Calculated properties

HfTa₂C₃ (I4/mmm, #139) | DFT (LDA) | heat of formation -0.85 eV/atom
hexagonal nickel antimonide, ε_[0001] = +3%, uniaxial | WC | near-Fermi-level density of states (DOS, window half-width ≈ 0.2 eV) 0.473 states/eV per atom | average Fermi velocity 6.507 10⁵ m/s
cubic cadmium telluride, pressure: 4 GPa | DFT-PBEsol (remark: doubtful) | Tr(κL)/3 at 300 K 2.209 W/m-K | average κL at 300 K (isotopically pure) 2.229 W/m-K; vs experimental value: CdTe (F-43m) at ambient pressure: thermal conductivity 0.06 W/(cm K) (300 K)
indium(I) iodide (Cmcm, #63) | DFT (LDA) | conduction-band effective mass 0.19 mₑ
ordered Ga₀.₅Al₀.₅N (R3m, #160), pressure: 1.5 GPa | DFT-PBEsol | ΔV/V0 -0.750 %
CsCl-type ruthenium monosilicide (Pm3̄m, #221), ε_[110] = -1.5%, uniaxial | PET-OMAD-S (machine-learned potential) (remark: without LO-TO splitting) | highest-frequency Γ mode without LO–TO splitting 271 cm-1
NaInSe₂ (R3̄m, #166) | DFT-PBEsol | mean atomic volume 23.7 Å3/atom; vs experimental value: volume 23.79 Å³/atom (diffraction)
Sc₄Se₃N (Pm3̄m, #221) | PET-OMAD-S (machine-learned potential) | GH 59.83 GPa | polycrystalline Young's modulus (Hill) 150.4 GPa | maximum phonon frequency at Γ (simulation cell) 327.8 cm-1 | ν_VRH 0.257 | polycrystalline longitudinal sound velocity 6.005 km s⁻¹ | transverse wave speed cT in a polycrystalline solid 3.434 km s⁻¹
HfWAlC (P-6m2) | DFT-PBE | mean atomic volume 14.9 Å3/atom
ordered Mg₀.₅Zn₀.₅O (P4̄m2, #115), biaxial ε∥ = +2%, (100) plane | PBE0@PBE | computed smallest valence-to-conduction band gap at the same k-point 4.288 eV; vs experimental value: Mg0.5Zn0.5O (alloy, P63mc): band gap 4.5 eV (film)
CuAl5 (P2/m) | DFT-r2SCAN | minimum optical phonon frequency ω_min at the Γ point (imaginary modes negative) 91.74 cm-1
ordered Al₀.₇₅Ga₀.₂₅Sb (P4̄3m, #215) | DFT-PBEsol | computed electronic band gap 0.42 eV